DFT results

| Crystal | Symmetry | System | Theory | Remark | Result | observed |
|---|---|---|---|---|---|---|
| platinum digermanide (PtGe₂) | Pnnm | (0 1 0) facet, d_slab = 15.5 Å | PBEsol | - | surface energy 1.30 J/m² | - |
| HfPtS₂Te₂ | - | two-dimensional (2D) nanosheet | rSCAN | doubtful | electron affinity 4.62 eV | - |
| CdZn₂Te₂Se | P3m1 | - | Stillinger-Weber (force field) | - | volume 28.0 Å³ per atom | - |
| gallium(III) antimonide (GaSb) | I4̄m2 | - | PBEsol | - | energy of formation 0.01 eV per atom | GaSb (F-43m): formation enthalpy = -41.9 kJ/mol |
| In2AlGaTe4 | P3m1 | - | LDA | doubtful: the gap is so narrow that the bands may be inverted | mean electron mass 0.26 electron masses | - |
| vanadium nickel telluride (VNi₃Te₈) | C2/m | two-dimensional (2D) nanosheet, 1L nanosheet | r²SCAN+rVV10 | doubtful: it includes the strain energy of another functional's geometry | energy of formation -0.14 eV per atom | - |
| Zr4CN3 | R-3m | (11-20) surface, 4.9 Å film | PBE | - | density of states within about 0.2 eV of the Fermi level 0.503 states/eV per atom | - |
| HfTiCSi | Pmc2₁ | (0 1 0) facet, d_slab = 4.8 Å | LDA | doubtful: it includes the strain energy of another functional's geometry | surface energy 2.38 J/m² | - |
| β-cobalt metal | - | (1 1 1) facet, d_slab = 6.0 Å | PBEsol | - | net moment 1.65 μB per atom | - |
| Nb2CN | P4/mmm | - | SCAN | - | calculated band gap 0.00 eV | - |
| Cd₃Zn₃S₅Te | P3m1 | Al_Zn center (site 1 of 3), 1 out of 9 | LDA | doubtful | substitution energy 0.42 eV | - |
| ThFe2CSi | Cmcm | neutral Th-on-Fe antisite, 30-atom cell | PBEsol | - | mean outward shift of the defect site's first shell of neighbours 0.237 Å; largest shift of a host atom 0.578 Å | - |
| 2H-WTe2 | P63/mmc | sheet, 3 layers | optB88-vdW | - | electron affinity 3.92 eV | - |
| molybdenum cobalt sulfide (Mo₂CoS₄) | C2/m | (1 1 0) facet, d_slab = 9.2 Å | r²SCAN | - | work function 4.90 eV | - |
| lithium iron phosphide (LiFeP) | P4/nmm | - | rSCAN | - | density of states within about 0.2 eV of the Fermi level 0.481 states/eV per atom | - |
| Mn-Fe-Ni compound MnFe₂Ni₅ | Cmmm | Al_Fe center (site 1 of 2), x_Al = 12.5% | PBEsol | - | lattice constant a 4.971 Å; lattice constant b 6.969 Å; lattice constant c 5.009 Å; mean distance from the doped site to its 12 nearest neighbours 2.500 Å; change in volume per atom 0.396 % | - |
| GeSiO₄ | Pmn2₁ | - | SevenNet-l3i5+D3(BJ) (machine-learned potential) | - | energy of formation -2.20 eV per atom | - |
| chalcopyrite magnesium silicon nitride | - | (1 1 0) facet, d_slab = 9.8 Å | HSE06@PBE | - | ionization potential 6.25 eV | - |
| cobalt bismuth tin oxide (CoBi₂SnO₆) | R3 | neutral V_Bi center (site 2 of 2), 30 atoms per supercell | PBEsol | - | mean outward shift of the defect site's first shell of neighbours 0.246 Å; largest shift of a host atom 0.746 Å | - |
| TiSnSi₂O₈ | Immm | Sb_Si center, 1 out of 6 | LDA | doubtful | net spin moment of the cell 0.328 μB; largest spin moment on one atom 0.150 μB | - |
| Ga₄GeS₈ | C2/m | (1 1 0) facet, d_slab = 7.0 Å | PBE+D3(BJ) | doubtful: the cells may differ in a second way, such as a distortion that only some of them made, so their differences needn't come from the stated change | ionization potential 6.21 eV | - |
| BaSrHf2O6 | Fm-3m | - | PBE | doubtful | hole mass (harmonic mean over directions) 1.266 m_e | - |
| Pt | Fm-3m | neutral Pt vacancy, 27-atom cell, from the pure elements | GFN1-xTB (tight binding) | - | defect formation energy -0.30 eV | Pt (fcc, Fm-3m): vacancy formation energy = 1.3 eV |
| titania (TiO₂) | Fd3̄m | Ga_Ti center, 1 out of 8 | r²SCAN | - | substitution energy 6.62 eV | - |
| SrSiN₂ | P2₁/c | (0 1 0) facet, d_slab = 10.9 Å | PBEsol | - | ionization potential 3.68 eV | - |
| rhombohedral CrCl3 | R-3 | sheet, 1 layer | r²SCAN | - | electron affinity 4.89 eV | - |
| tantalum niobium tungsten carbide (Ta₂NbW₃C₅) | P1 | - | revPBE | doubtful: it includes the strain energy of another functional's geometry | energy of formation -0.28 eV per atom | - |
| rhombohedral Sb | R-3m | neutral H interstitial, 32-atom cell, from the pure elements | MACE-MPA-0 (machine-learned potential) | doubtful: it relaxed to a cell whose proportions differ from the given one's by over 8% | defect formation energy 0.73 eV | - |
| Ba2TeS5 | Cmm2 | - | PBE | - | energy of formation -1.20 eV per atom | - |
| WP | P-6m2 | (11-20) surface, 6.4 Å film | LDA | doubtful: it includes the strain energy of another functional's geometry | surface energy 2.76 J/m² | - |
| CaBrCl | P2/m | (110) surface, 10.6 Å film | PBEsol | - | ionization potential 6.87 eV | - |
| hafnium dioxide (HfO₂) | Pca2₁ | (1 0 0) facet, d_slab = 5.3 Å | revPBE | - | electron affinity 2.89 eV | HfO2 (phase not stated): electron affinity = 2.5 eV |